Computed values

We ran r2SCAN meta-GGA on Os (P63/mmc) and found that its bulk modulus is 431 GPa. Experimentally, Os (P63/mmc) has a bulk modulus of 418 GPa (hcp).
We ran r²SCAN+U on Ca24 Co5 O36 Sc1 (P-3, trigonal) and found that its bulk modulus is 121 GPa.
We ran r2SCAN meta-GGA on Al1 Ca7 Mo8 O32 (P1, triclinic) and found that its bulk modulus is 76 GPa.
We ran r2SCAN meta-GGA on Bi6PuO12 (R-3) and found that its bulk modulus is 61 GPa.
We ran r2SCAN meta-GGA on K2Zr(BO3)2 (R-3m) and found that its bulk modulus is 78 GPa.
We ran r²SCAN+rVV10 on N3 Sc2 Ti1 (P-3m1, trigonal) and found that its bulk modulus is 244 GPa.
We ran r²SCAN+rVV10 on Br1 Pd1 (R-3m, rhombohedral) and found that its bulk modulus is 37 GPa.
We ran r2SCAN meta-GGA on half-Heusler CaAuBi and found that its bulk modulus is 58 GPa.
We ran r²SCAN+rVV10 on As1 Co2 Sn1 (P21/c, monoclinic) and found that its bulk modulus is 140 GPa.
We ran r²SCAN+rVV10 on hexagonal CrSi2 and found that its bulk modulus is 219 GPa. When CrSi2 (P6222) is measured, the bulk modulus is 172 GPa (single crystal).
When B4 Co4 Gd1 (P42/nmc, tetragonal) is calculated with r2SCAN meta-GGA, the bulk modulus is 236 GPa.
When Hf3FeGe3 (C2/m) is calculated with r2SCAN meta-GGA, the bulk modulus is 144 GPa.
We ran r²SCAN+rVV10 on As15 In16 N1 (I-43m, cubic) and found that its bulk modulus is 63 GPa.
When N2 O1 Zr6 (Pnnm, orthorhombic) is calculated with r²SCAN+rVV10, the bulk modulus is 167 GPa.
When P2 S8 Zn3 (C2, monoclinic) is calculated with r2SCAN meta-GGA, the bulk modulus is 27 GPa.
We ran r²SCAN+rVV10 on Cr1 O7 Rb1 V2 (P2/c, monoclinic) and found that its bulk modulus is 77 GPa.
When Bi3 Ga1 Sn1 Zn1 (Imm2, orthorhombic) is calculated with r²SCAN+rVV10, the bulk modulus is 43 GPa.
We ran r2SCAN meta-GGA on Zn2Si2As3P (C2) and found that its bulk modulus is 81 GPa.
When Li2Ni3Sb2 (R3m) is calculated with r²SCAN+rVV10, the bulk modulus is 103 GPa.
When Sm2ZnGa3 (Fmmm) is calculated with r2SCAN meta-GGA, the bulk modulus is 73 GPa.
We ran r2SCAN meta-GGA on C1 V3 Zr3 (Fd-3m, cubic) and found that its bulk modulus is 109 GPa.
We ran r2SCAN meta-GGA on Mo1 Ru1 V2 (Fm-3m, cubic) and found that its bulk modulus is 259 GPa.
When Br48 Er7 Ga1 Na24 (P-1, triclinic) is calculated with r²SCAN+rVV10, the bulk modulus is 22 GPa.
We ran r2SCAN meta-GGA on Ag3 Pt7 (Amm2, orthorhombic) and found that its bulk modulus is 208 GPa.